According to r2SCAN+U, Co-1212 (CoCu2O7Sr2Y) (remark: One compound that might be among its lowest competing phases, Cu3Co21O32 (from the Materials Project, space group R3m, with 56 atoms in its primitive cell), went uncalculated, so the energy above the hull may be too low) has an energy above hull (E_hull) of 9 meV/atom.